DFT results

r²SCAN+rVV10 predicts that Ni₃Co₄Pt (#156) has an electronic density of states near the Fermi level (within about 0.2 eV) of 0.983 states/eV per atom, a spin polarization P close to the Fermi level of -71.33 % and a maximum spin magnetic moment on a single atom of 1.978 μ_B.
HISS predicts that AuTa₂ (#12) has a V/N of 17.7 Å^3/atom.
r2SCAN predicts that Cu3AlTe4 (I-42m) (+2% uniaxial strain along [001], other dimensions held) has an electronic density of states near the Fermi level (within about 0.2 eV) of 0.615 states/eV per atom.
PBEsol predicts that AlHg₂LiSe₄ (#82) has a compression modulus of 44 GPa.
HSE06 gives Pd3Cu2In2 (R-3m) (-1% biaxial strain in the (0001) plane) a V/N of 15.8 Å^3/atom.
r2SCAN predicts that SnPbAl₂Rb₂ (#99) has a V/N of 33.0 Å^3/atom.
MACE-MPA-0+D3(BJ) (machine-learned potential) gives ZrLaNO₂ (#24) a formation energy from the elements of -2.95 eV per atom.
PBEsol predicts that ordered Mg₀.₅Cd₀.₂₅Zn₀.₂₅O (#156) (-1.2% (0001) biaxial strain) has a calculated min. direct gap of 0.726 eV.
BEEF-vdW gives Sn₄VS₆Se₄ (#156) a V/N of 25.9 Å^3/atom.
PBEsol gives IrMnSrAs₂ (#22) a calculated energy gap of 0.00 eV.
HSE06 predicts that SnPb₃SeTe₂S (#42) has a mass density of 7.386 g/cc, a mean distance to the closest neighbouring atom of 2.945 Å, a cell length a of 8.824 Å, a lattice parameter b of 12.54 Å and a cell parameter along the c axis of 17.98 Å.
HSE06+D3(BJ) predicts that C₁₈H₁₂N₂O₂ (#5) (at p = 2 GPa) has a calculated min. direct gap of 3.620 eV.
PBEsol predicts that Ga₂Ni₄La₃ (#12) (+1.6% (100) biaxial strain) has an electronic density of states near the Fermi level (within about 0.2 eV) of 0.774 states/eV per atom, an elastic strain energy of 2.819 meV per atom and a mean in-plane stress (negative in compression) of 1.675 GPa.
PBEsol gives TaNaO₂ (#160) a compression modulus of 162 GPa.
PBEsol predicts that CuNi₂Co₃ (#99) has a formation energy from the elements of 0.05 eV per atom.
HSE06+BSE gives KSeO₄ (#2) a binding energy E_bind of the lowest momentum-direct exciton of 3.256 eV and an energy of the first bright exciton of 4.124 eV.
SevenNet-l3i5 (machine-learned potential) predicts that Ta₂TiScO₈ (#3) has a V/N of 11.7 Å^3/atom.
r2SCAN gives tetragonal TlInSe2 (I4/mcm) a V/N of 28.9 Å^3/atom. When TlInSe2 (I4/mcm) is measured, the volume is 27.90 Å³/atom (diffraction).
r²SCAN+D3(BJ) gives ordered GaSe₀.₅S₀.₅ (#8) a V/N of 23.2 Å^3/atom.
r2SCAN gives A15 V3Au (Pm-3n) (-1% uniaxial strain along [001]) an electronic density of states near the Fermi level (within about 0.2 eV) of 1.593 states/eV per atom, an elastic strain energy of 1.567 meV per atom and a uniaxial stress (+ tensile, − compressive) of -3.420 GPa.
PET-OMAD-S (machine-learned potential) gives WC-type RuB (+0.8% strain applied along the [11-20] axis) a V/N of 9.9 Å^3/atom.
PBEsol+D3(BJ) predicts that Au₃SiTe₄ (#121) has a calculated energy gap of 0.00 eV.
PBEsol gives Al₄Ag (#166) an electronic density of states near the Fermi level (within about 0.2 eV) of 0.343 states/eV per atom.
MGGAC gives Mg₃S₂Te (#186) a direction-averaged hole mass m_h (harmonic mean) of 0.576 mₑ.
r²SCAN+SOC predicts that CdS (R3m) (at 1.5 GPa) has a calculated min. direct gap of 1.635 eV. As measured, CdS (hexagonal, P63mc) at ambient pressure has a band gap of 2.42 eV.
PBEsol predicts that Ga₃ZnLa (#119) has a formation energy from the elements of -0.54 eV per atom.
PET-OMat-S (machine-learned potential) predicts that Ag₂Cu₃Pt₄ (#44) has a formation energy from the elements of -0.02 eV per atom.
optPBE-vdW predicts that SnMg₂Te₄ (#121) has a calculated energy gap of 0.80 eV.
AM05 gives InSc₂Y₂N₅ (#12) a formation energy from the elements of -1.39 eV per atom.
PBEsol+SOC gives V₃S₂Se₄ (#156) a magnetization M of 0.27 Bohr magnetons per atom.
PBEsol predicts that B4NP2As (P3m1) (remark: without LO-TO splitting) has an ω_max(Γ) of 937 1/cm.
r2SCAN predicts that Au8Zn2Sn (C2/m) (remark: doubtful: the k-mesh, or the interpolation on it, may be too coarse) has a cell length a of 14.83 Å, a lattice parameter b of 4.037 Å and a cell parameter along the c axis of 6.713 Å.